Simulation summary

Crystal, Space group, Case, Method, Result, experiment
orthorhombic Y₂Pt₃Pd₃, Pmmm, under biaxial strain of +2% in the (001) plane, DFT (r2SCAN), cell parameter a 4.143 angstrom; unit-cell edge length b 4.177 angstrom; unit-cell parameter c 8.083 angstrom; D_calc 12.85 g/cm^3; average nearest-neighbor distance 2.892 angstrom; shortest center-to-vertex distance in the Pd coordination polyhedron 2.889 angstrom, -
triclinic C₁₆H₁₂N₂O₈PtS₄, P1̄, under an applied pressure of 4 GPa, r2SCAN+D3(BJ), cell parameter a 7.355 angstrom; unit-cell edge length b 7.549 angstrom; unit-cell parameter c 8.702 angstrom; D_calc 2.749 g/cm^3; average nearest-neighbor distance 1.214 angstrom; shortest center-to-vertex distance in the Pt coordination polyhedron 2.280 angstrom, "C16H12N2O8PtS4 (P-1): a = 7.701, b = 8.451, c = 8.682 Å (173 K, X-ray diffraction, on the paper's own axes)"
orthorhombic Sc₃Cu₄Si₄, Immm, -, DFT (r2SCAN), cell parameter a 3.945 angstrom; unit-cell edge length b 6.392 angstrom; unit-cell parameter c 13.05 angstrom; D_calc 5.061 g/cm^3; average nearest-neighbor distance 2.498 angstrom, -
monoclinic HfAl₂F₈, C2/m, under biaxial strain of +1% in the (010) plane, hybrid DFT (HSE06), cell parameter a 8.499 angstrom; unit-cell edge length b 6.818 angstrom; unit-cell parameter c 5.227 angstrom; D_calc 4.215 g/cm^3; average nearest-neighbor distance 1.925 angstrom; shortest center-to-vertex distance in the Hf coordination polyhedron 2.001 angstrom, -
orthorhombic Y₃GaSe₂, Immm, -, DFT (r2SCAN), cell parameter a 4.014 angstrom; unit-cell edge length b 5.819 angstrom; unit-cell parameter c 12.66 angstrom; D_calc 5.552 g/cm^3; average nearest-neighbor distance 2.897 angstrom, -
Hf4CoP, P4/mcc, -1.5% uniaxial strain along [001], DFT (r2SCAN), cell parameter a 6.315 angstrom; unit-cell parameter c 5.288 angstrom; D_calc 12.66 g/cm^3; average nearest-neighbor distance 2.658 angstrom; shortest center-to-vertex distance in the Hf coordination polyhedron 2.665 angstrom; distance from Hf to its farthest first-shell neighbor 3.409 angstrom, -
Sn5C4O, Immm, -, DFT (r2SCAN), cell parameter a 3.422 angstrom; unit-cell edge length b 4.707 angstrom; unit-cell parameter c 17.22 angstrom; D_calc 7.875 g/cm^3; average nearest-neighbor distance 2.339 angstrom; shortest center-to-vertex distance in the C coordination polyhedron 2.327 angstrom, -
orthorhombic BaCr₂O₅, Pmmn, uniaxial strain ∥ [001]: +4.5%, hybrid DFT (HSE06), cell parameter a 3.928 angstrom; unit-cell edge length b 10.08 angstrom; unit-cell parameter c 5.878 angstrom; D_calc 4.585 g/cm^3; average nearest-neighbor distance 1.854 angstrom; shortest center-to-vertex distance in the O coordination polyhedron 1.667 angstrom, -
trigonal Ti₅Cu₃Ga₂, P3m1, -, DFT (r2SCAN), cell parameter a 2.854 angstrom; unit-cell parameter c 21.63 angstrom; D_calc 6.197 g/cm^3; average nearest-neighbor distance 2.672 angstrom, -
tetragonal ordered Hf₀.₂Zr₀.₈N, I4/mmm, under biaxial strain of -2.4% in the (001) plane, DFT (r2SCAN), cell parameter a 3.152 angstrom; unit-cell parameter c 23.17 angstrom; D_calc 8.850 g/cm^3; average nearest-neighbor distance 2.230 angstrom; shortest center-to-vertex distance in the N coordination polyhedron 2.229 angstrom; distance from N to its farthest first-shell neighbor 2.347 angstrom, -
Ta4Pd3Au, Pm, +1% biaxial strain in the (100) plane, DFT (r2SCAN), cell parameter a 5.282 angstrom; unit-cell edge length b 4.647 angstrom; unit-cell parameter c 5.526 angstrom; D_calc 15.19 g/cm^3; average nearest-neighbor distance 2.674 angstrom; shortest center-to-vertex distance in the Au coordination polyhedron 2.700 angstrom, -
monoclinic Ti₃Co₃NiPtAl₂, Cm, uniaxial strain ∥ [010]: -2.4%, DFT (r2SCAN), cell parameter a 12.93 angstrom; unit-cell edge length b 4.094 angstrom; unit-cell parameter c 5.222 angstrom; D_calc 7.905 g/cm^3; average nearest-neighbor distance 2.508 angstrom; shortest center-to-vertex distance in the Pt coordination polyhedron 2.576 angstrom, -
orthorhombic ordered Cs₂AgP₀.₅As₀.₅, Amm2, -, hybrid DFT (HSE06), cell parameter a 6.502 angstrom; unit-cell edge length b 11.11 angstrom; unit-cell parameter c 8.138 angstrom; D_calc 4.821 g/cm^3; average nearest-neighbor distance 3.107 angstrom; shortest center-to-vertex distance in the Cs coordination polyhedron 3.733 angstrom, -
wurtzite ZnTe, P6₃mc, under biaxial strain of -3% in the (112̄0) plane, hybrid DFT (HSE06), cell parameter a 4.265 angstrom; unit-cell parameter c 6.915 angstrom; D_calc 5.726 g/cm^3; average nearest-neighbor distance 2.618 angstrom; shortest center-to-vertex distance in the Te coordination polyhedron 2.618 angstrom; distance from Te to its farthest first-shell neighbor 2.645 angstrom, "unstrained ZnTe (sphalerite type, F-43m): density 5.641 g/cm³ (298 K, X-ray diffraction); unstrained ZnTe (wurtzite, P63mc): a = 4.31, c = 7.09 Å (298 K)"
orthorhombic Ti₂BN, Cmcm, uniaxial strain ∥ [010]: +1.5%, DFT (r2SCAN), cell parameter a 3.127 angstrom; unit-cell edge length b 17.38 angstrom; unit-cell parameter c 3.005 angstrom; D_calc 4.903 g/cm^3; average nearest-neighbor distance 1.969 angstrom; shortest center-to-vertex distance in the Ti coordination polyhedron 2.028 angstrom, -
orthorhombic MoO₃, Cmcm, uniaxial strain ∥ [100]: +2%, r2SCAN+rVV10, cell parameter a 3.824 angstrom; unit-cell edge length b 13.94 angstrom; unit-cell parameter c 3.720 angstrom; D_calc 4.822 g/cm^3; average nearest-neighbor distance 1.800 angstrom; shortest center-to-vertex distance in the O coordination polyhedron 1.668 angstrom, unstrained MoO3 (Pnma): density 4.69 g/cm³ (298 K)